DFT results

crystal; symmetry; method; volume [Å³ per atom]; lab value
BaTaS3; P63/mmc; r2SCAN+rVV10; 23; volume = 23.31 Å³/atom (diffraction)
CsReO4; I41/a; DFT-r2SCAN; 21; -